Calculated properties

Task: estimate the r2SCAN+D3 result for α-Sm [R-3m].
Answer: cell volume per atom 33.6 A^3/atom
When it is measured, the volume is 33.12 Å³/atom (diffraction).

Task: estimate the B3LYP result for SrMgSnSe4 [Fdd2].
Answer: calculated bandgap 3.05 eV
As measured, SrMgSnSe4 (orthorhombic) has a band gap of 1.8 eV.

Q: What does r2SCAN+rVV10 give for AuBe5-type ZrNi$_{5}$?
A: The spin magnetic moment of Zr is 0.11 μ_B and the spin magnetic moment of Ni is 0.69 μ_B.

Q: What does HSEsol give for CaZn$_{2}$N$_{2}$ [P$\bar{3}$m1, trigonal]?
A: The calculated bandgap is 1.98 eV.
As measured, CaZn2N2 (P-3m1) has a band gap of 1.92 eV (trigonal, isostructural to CaMg2N2, ceramic, 300 K, photoluminescence).

Q: What does OFR2 give for Be [P6$_{3}$/mmc, hexagonal]?
A: The a is 2.269 Å and the lattice constant c is 3.572 Å.
When it is measured, a = 2.286, c = 3.583 Å (hcp, 291 K).

Task: estimate the rev-vdW-DF2 result for Ga$_{4}$SnSe$_{7}$ [Pc, monoclinic].
Answer: a 7.644 Å, lattice parameter b 6.719 Å, lattice constant c 13.134 Å and β 107.03 °
Experiment gives Ga4SnSe7 (Pc) a = 7.577, b = 6.666, c = 13.023 Å (293 K, X-ray diffraction, on the paper's own axes).

Q: What does r2SCAN give for MgFe$_{2}$O$_{4}$ [Imma, orthorhombic]?
A: The calculated smallest direct band-gap energy E$_{g}$,dir is 1.25 eV.

Task: estimate the HSE06, corrected for spin-orbit coupling result for Ba$_{3}$Ta$_{2}$Se$_{9}$ [P2$_{1}$/c, monoclinic].
Answer: ΔE$_{f}$ -1.45 eV per atom

Q: What does revTPSS give for CdSc2S4 [Fd-3m]?
A: The cell volume per atom is 22.4 A^3/atom.

Q: What does optB88-vdW give for Tl$_{3}$PS$_{4}$ [Pnma, orthorhombic]?
A: The a is 8.872 Å, the lattice parameter b is 10.889 Å and the lattice constant c is 9.094 Å.
When it is measured, a = 8.733, b = 10.849, c = 8.959 Å (diffraction, on the paper's own axes).

Q: What does HSE06 give for Ba$_{3}$InS$_{4}$Cl [I4/mcm, tetragonal]?
A: The calculated bandgap is 3.90 eV.

Task: estimate the revPBE+D3 result for Bi2ZnB2O7 [Pba2].
Answer: a 10.870 Å, lattice parameter b 10.991 Å and lattice constant c 4.924 Å
As measured, it has a = 10.823, b = 11.016, c = 4.884 Å (293 K, diffraction, on the paper's own axes).

Task: estimate the vdW-DF2 result for cubic NiO.
Answer: cell volume per atom 10.0 A^3/atom
Measurements on it find a volume of 9.08 Å³/atom (diffraction).

Q: What does r2SCAN+rVV10 give for Yb$_{2}$Ni$_{12}$P$_{7}$ [P$\bar{6}$, hexagonal]?
A: The magnetization M is 0.00 Bohr magnetons per atom.

Task: estimate the r2SCANh result for orthoferrite SmFeO$_{3}$ (cell and ions relaxed in r2SCAN+U) (remark: 4f levels left out).
Answer: calculated smallest direct band-gap energy E$_{g}$,dir 3.08 eV
Experiment gives it an optical gap of 2.06 eV.

Q: What does HSE06, corrected for spin-orbit coupling give for SiI$_{4}$ [Pa$\bar{3}$, cubic]?
A: The calculated bandgap is 3.79 eV.

Q: What does r2SCANh give for YNiSi$_{3}$ [Cmmm, orthorhombic]?
A: The cell volume per atom is 16.1 A^3/atom.
In the lab, YNiSi3 (Amm2) shows a volume of 16.59 Å³/atom (diffraction).

Q: What does AM05 give for Cu [Fm-3m]?
A: The cell volume per atom is 11.3 A^3/atom.
In the lab, Cu (Fm-3m) shows a volume of 11.50 Å³/atom (diffraction).

Task: estimate the HSEsol result for 3R-ZrCl$_{2}$.
Answer: calculated bandgap 1.41 eV

Q: What does RPA give for scheelite-type SrMoO$_{4}$ [I4$_{1}$/a, tetragonal] (at the r2SCAN geometry)?
A: The atomization energy per atom is 5.60 eV per atom.

Task: estimate the HSEsol result for B1 RbBr.
Answer: optical permittivity ε$_{opt}$ 2.45
In experiments on RbBr (Fm-3m), the electronic permittivity is 2.33.

Q: What does B3LYP give for TbN [Fm$\bar{3}$m, cubic] (remark: 4f levels left out)?
A: The calculated smallest direct band-gap energy E$_{g}$,dir is 1.68 eV.

Q: What does B3LYP give for BiO(IO$_{3}$) [Pca2$_{1}$, orthorhombic]?
A: The a is 5.812 Å, the lattice parameter b is 11.418 Å and the lattice constant c is 5.891 Å.
Experiment gives it a = 5.658, b = 11.039, c = 5.748 Å (296 K, diffraction, on the paper's own axes).

Task: estimate the vdW-DF2 result for Fe3Si [Fm-3m].
Answer: cell volume per atom 11.6 A^3/atom
As measured, it has a volume of 11.34 Å³/atom (diffraction).

Task: estimate the LAK result for Ce$_{3}$Ga$_{3}$Ge$_{2}$O$_{10}$S$_{3}$ [P$\bar{6}$2c, hexagonal].
Answer: spin magnetic moment of Ce 0.94 μ_B

Q: What does optB86b-vdW give for DyAs [Fm-3m]?
A: The ΔE$_{f}$ is -1.60 eV per atom.
When DyAs (Fm-3m) is measured, the formation enthalpy is -78.1 kcal/mol (NaCl structure).

Q: What does optB88-vdW give for orthorhombic SmAlO$_{3}$?
A: The B$_{0}$ is 188 GPa.
In the lab, SmAlO3 (Pnma) shows a bulk modulus of 198 GPa (orthorhombic perovskite, Brillouin scattering).

Q: What does PBEsol give for PbO [P4/nmm, tetragonal] (remark: of the electrons alone, at long wavelengths)?
A: The optical refractive index is 2.55 and the double refraction is 0.103.
In the lab, it shows a refractive index of 2.61 (litharge, average index) and a size of the birefringence of 0.13 (litharge, at 671 nm, ordinary minus extraordinary index, Li light).

Q: What does r2SCAN+D3 give for Bi$_{2}$O$_{2}$Se [I4/mmm, tetragonal]?
A: The cell volume per atom is 18.3 A^3/atom.
Experiment gives Bi2O2Se (I4/mmm) a volume of 18.49 Å³/atom (diffraction).

Q: What does r2SCANh give for Tl$_{2}$Hg$_{3}$S$_{4}$ [C2/c, monoclinic] (r2SCAN+rVV10 optimized structure)?
A: The calculated bandgap is 2.34 eV.
In the lab, it shows an optical gap of 2.05 eV (at an unstated temperature).

Task: estimate the r2SCAN result for CaC$_{2}$ [I4/mmm, tetragonal].
Answer: atomization energy per atom 5.91 eV per atom

Q: What does r2SCAN+D4 give for VOCl [Pmmn, orthorhombic] (remark: in its own antiferromagnetic order)?
A: The magnetization M is 0.00 Bohr magnetons per atom.